First-principles data

crystal & space group & functional & volume [Å³ per atom] & expt. \\
\hline
orthorhombic NpTa$_{3}$B$_{4}$O$_{16}$ & C222 & r²SCAN & 9.2 & - \\
rhombohedral Hf$_{3}$TaC$_{4}$ & R-3m & r²SCAN & 12.1 & - \\
cubic Sc$_{2}$TcAu & Fm-3m & r²SCAN & 17.7 & - \\
orthorhombic V$_{2}$WO$_{8}$ & Cmm2 & r²SCAN+rVV10 & 12.7 & - \\
gadolinium orthoferrite (GdFeO₃) & - & r²SCAN & 11.5 & volume 11.50 Å³/atom (diffraction) \\
monoclinic BeB$_{2}$O$_{4}$ & Pc & r²SCAN & 7.0 & - \\
triclinic La$_{3}$Mg$_{2}$Nb$_{3}$O$_{14}$ & P1 & r²SCAN & 13.2 & - \\
tetragonal Pd$_{2}$Cu$_{11}$Zn$_{7}$ & P4/mmm & r²SCAN & 12.5 & - \\
hexagonal BaZnGa & P6/mmm & r²SCAN & 28.7 & - \\
hexagonal CeOBr$_{2}$ & P6$_{3}$/mmc & HSE06+D3 & 22.3 & - \\
triclinic stannous sulfate & P-1 & r²SCAN+rVV10 & 14.0 & SnSO4 (Pnma): volume 13.87 Å³/atom (diffraction) \\
alpha-bismuth(III) telluride & - & rev-vdW-DF2 & 34.9 & volume 33.87 Å³/atom (diffraction) \\